First-principles data

formula & symmetry & case & method & remark & result & measured \\
\hline
hexagonal TiGeSb2S6(10-12) & P6322, No. 182 & - & r2SCAN+rVV10 & perhaps lowered by a distortion & surface formation energy 0.2 J m-2 & - \\
cubic cobalt diselenide & Pa-3, No. 205 & compare: elements & RPBE & - & RPBE equilibrium volume 17.24 Å³/atom; E_form (GGA-RPBE) -0.151 eV atom⁻¹; maximum local magnetic moment (RPBE) 0.92 μB & volume 16.76 Å³/atom (diffraction), formation enthalpy -105.5 kJ/mol (298.15 K, selected mean of calorimetric and electrochemical cell values) \\
tetragonal CaMn2Ge2H & P4/mmm, No. 123 & - & r²SCAN & - & E_f -0.4 eV atom⁻¹ & - \\
monoclinic Ba2Fe3IrAs4 & P2, No. 3 & - & r²SCAN & - & net magnetization 0.2 μB/atom & - \\
monoclinic Ag2OF & P21/c, No. 14 & - & r²SCAN & - & atomic volume 14 Å³/atom & - \\
monoclinic ZnFe2GeN4 & Pc, No. 7 & - & r²SCAN & - & crystallographic density D_x 5.67 g/cc; energy relative to the most stable decomposition products 17 meV per atom; E_coh per atom 4.46 eV atom⁻¹ & - \\
monoclinic Zn2PdIrS5 & Pm, No. 6 & - & r2SCAN+rVV10 & - & E_f -0.6 eV atom⁻¹ & - \\
CrF & Pnma & - & r2SCAN+U & - & bulk modulus B 56 GPa & - \\
PtTiTe4 & P-3m1 & - & r²SCAN & - & crystallographic density D_x 7.45 g/cc; E_coh per atom 3.86 eV atom⁻¹; Fermi-level density of states 0.309 per eV per atom & - \\
monoclinic lanthanum yttriate (LaYO3) & Cm, No. 8 & - & r²SCAN & - & shear elastic modulus 51 GPa; Young modulus 136 GPa & - \\
monoclinic LiCuMgCrO4 & P2/m, No. 10 & - & r2SCAN+U & - & atomic volume 9 Å³/atom & - \\
MnAlF7 & C2 & - & r2SCAN+U & - & atomic volume 11 Å³/atom & - \\
SrNb & P21/c & - & r²SCAN & the magnetic order is undecided & largest local moment 0.05 μB; magnetization 0.00 T; magnitude of the spin polarization at the Fermi level 4 % & - \\
LiSr2HgSnBi & P3m1 & - & r²SCAN & - & atomic volume 30 Å³/atom & - \\
triclinic Al2TeS5 & P-1, No. 2 & - & r2SCAN+rVV10 & - & atomic volume 24 Å³/atom & - \\
In7Ge3 & I4/mmm & - & r²SCAN & - & crystallographic density D_x 6.67 g/cc; energy relative to the most stable decomposition products 148 meV per atom; E_coh per atom 2.70 eV atom⁻¹; Fermi-level density of states 0.40 per eV per atom & - \\
Cr4Pd & I4/m & (130) surface & r2SCAN+rVV10 & - & surface formation energy 2.4 J m-2 & - \\
GaGe3N5 & Pna21 & - & r²SCAN & - & crystallographic density D_x 5.35 g/cc; energy relative to the most stable decomposition products 52 meV per atom; E_coh per atom 4.49 eV atom⁻¹ & - \\
monoclinic K4Fe3BO8 & Cc, No. 9 & - & r2SCAN+U & - & crystallographic density D_x 3.40 g/cc; energy relative to the most stable decomposition products 97 meV per atom & - \\
monoclinic Ba2Si(BF4)2F6 & C2/m, No. 12 & - & r²SCAN & - & shear elastic modulus 13 GPa; Young modulus 35 GPa & - \\
Mn2Zn3Sb4 & P3m1 & - & r2SCAN+rVV10 & - & crystallographic density D_x 6.31 g/cc; energy relative to the most stable decomposition products 96 meV per atom; E_coh per atom 2.61 eV atom⁻¹; Fermi-level density of states 0.19 per eV per atom & - \\
triclinic TiO2(CO2) & P-1, No. 2 & - & r2SCAN+rVV10 & - & crystallographic density D_x 2.58 g/cc; energy relative to the most stable decomposition products 35 meV per atom; E_coh per atom 6.35 eV atom⁻¹ & - \\
monoclinic MgB2C6 & P21/c, No. 14 & - & diffusion Monte Carlo on cohesion (with LDA's fixed nodes, against r2SCAN) & - & ΔE_coh (DMC − DFT) -0.06 eV atom⁻¹ & - \\
NiAs-type vanadium monotelluride(10-12) & - & - & r2SCAN+rVV10 & - & surface formation energy 1.0 J m-2 & - \\